DFT results

| Compound | Symmetry | System | Theory | Remark | Result | measured |
|---|---|---|---|---|---|---|
| O6 Si2 Ti1 | C222 | (100) biaxial strain, ε = -1.2% | LDA | - | hole eff. mass (directional harmonic avg.) 2.012 m_e; E_strained − E_unstrained 2.401 meV atom⁻¹; average of the two in-plane principal stresses (tension taken as positive) -1.899 GPa | - |
| Ag1 Au2 In3 | R3m | - | GGA-PBEsol | - | cell volume per atom 22 Å^3/atom | - |
| Zn2SnSe2Te | P3m1 | at 1.5 GPa | GGA-PBE | - | a-axis length 4.058 angstrom; c-axis length 11.11 angstrom; density 5.608 g cm⁻³; average nearest-neighbor distance ⟨dNN⟩ 2.600 angstrom; mean bond length between the Zn site and its 6 nearest neighbours 2.993 angstrom | - |
| Mg1 O3 Zn2 | C222₁ | - | GGA-PBE | - | density 4.566 g cm⁻³; average nearest-neighbor distance ⟨dNN⟩ 1.991 angstrom; a-axis length 4.598 angstrom; cell length b 13.88 angstrom; c-axis length 4.629 angstrom | - |
| Mo1 S4 Ti1 | Cmmm | - | GFN1-xTB (tight binding) | - | frequency of the lowest Γ-point optical mode (negative values denote imaginary frequencies) 33.09 1/cm | - |
| Ga1 Lu1 O3 | R3c | - | MACE-MPA-0+D3(BJ) (machine-learned potential) | - | cell volume per atom 11 Å^3/atom | - |
| GeC | Pm | +2% uniaxial strain along [100] | optB88-vdW | - | electronic density of states near the Fermi level (within about 0.4 eV) 0.232 states/eV per atom | - |
| SnPb3O4 | I4mm | -1.2% biaxial strain in the (001) plane | rev-vdW-DF2 | - | hole eff. mass (directional harmonic avg.) 2.470 m_e; E_strained − E_unstrained 2.318 meV atom⁻¹; average of the two in-plane principal stresses (tension taken as positive) -1.493 GPa | - |
| S2 Se1 Zn3 | P3m1 | - | GGA-PBEsol | - | cell volume per atom 20 Å^3/atom | - |
| Hf2 O8 V1 W1 | Cmmm | - | optB88-vdW | doubtful: it includes the strain energy of another functional's geometry | E_f -3.1 eV/atom | - |
| Pd3TeSe5 | P3m1 | on the lattice of Pt3TeSe5 | r²SCAN+rVV10 | - | calculated band gap 0.0 eV | - |
| Cu1 K1 N2 Ti1 | P-4m2 | - | GGA-PBEsol | without LO-TO splitting | highest-frequency Γ mode without LO–TO splitting 542 1/cm | - |
| Ga1 In1 N2 | P3m1 | (0001) biaxial strain, ε = -1.2% | GFN1-xTB (tight binding) | - | E_strained − E_unstrained 2.135 meV atom⁻¹; average of the two in-plane principal stresses (tension taken as positive) -1.968 GPa | - |
| TeO3 | R-3c | - | WC | - | calculated band gap 1.4 eV | optical gap = 3.1 eV (at an unstated temperature, by diffuse reflectance) |
| GeSi2 | Imma | at 1.5 GPa | PBE0@PBE | - | calculated band gap 1.6 eV | - |
| α-LiAlO2 | R-3m | +2.4% biaxial strain in the (0001) plane | GGA-PBEsol | - | frequency of the lowest Γ-point optical mode (negative values denote imaginary frequencies) 235.4 1/cm; direction-averaged optical dielectric constant 3.157; n_avg (long-wavelength limit, mean over directions) 1.777; double refraction (ne − no) -0.071 | unstrained LiAlO2 (phase not stated): refractive index = 1.624 (at 589 nm, in the basal plane) |